DFT results

When Au3VSe4 (space group P-43m) ((110) plane strained biaxially by +0.75%) is calculated with PET-MAD-S 1.6 (machine-learned potential), the volume per atom is 27 Å³ per atom.
When LaZrN2I (space group P21/m) (at 2 GPa) is calculated with SevenNet-0+D3(BJ) (machine-learned potential) (remark: doubtful: it relaxed to a cell whose proportions differ from the given one's by over 8%), the volume per atom is 21 Å³ per atom.
We ran DFT-PBEsol on D019 MoIr3 ((0001) plane strained biaxially by -0.75%) and found that its volume per atom is 14 Å³ per atom. When unstrained MoIr3 (P63/mmc) is measured, the volume is 14.29 Å³/atom (diffraction).
We ran DFT-PBEsol on LaPt2Al2 (space group P4/mmm) and found that its volume per atom is 19 Å³ per atom.
We ran MACE-MPA-0 (machine-learned potential) on Mo2N (space group R-3m) and found that its volume per atom is 12 Å³ per atom. Experiment gives Mo2N (I41/amd) a volume of 11.76 Å³/atom (diffraction).
When Mg2Hg2S3Se (space group R3m) is calculated with r²SCAN+rVV10, the volume per atom is 25 Å³ per atom.
When Mg3Zr2TiN6 (space group C2/m) is calculated with DFT-PBEsol, the volume per atom is 11 Å³ per atom.
When Mn8B3C (space group P422) is calculated with DFT-PBEsol, the volume per atom is 8 Å³ per atom.
We ran LAK on Ti2S (space group P63/mmc) and found that its volume per atom is 17 Å³ per atom. In experiments on Ti2S (Pnnm), the volume is 14.72 Å³/atom (diffraction).
When 1T-TiS2 is calculated with DFT (LDA), the volume per atom is 17 Å³ per atom. Measurements on it find a volume of 18.96 Å³/atom (diffraction).
We ran MACE-MPA-0+D3(BJ) (machine-learned potential) on Sc3BiSe4Cl4 (space group Cm) and found that its volume per atom is 26 Å³ per atom.
When Si3C2Ge (space group Imm2) is calculated with DFT-HSE06, the volume per atom is 13 Å³ per atom.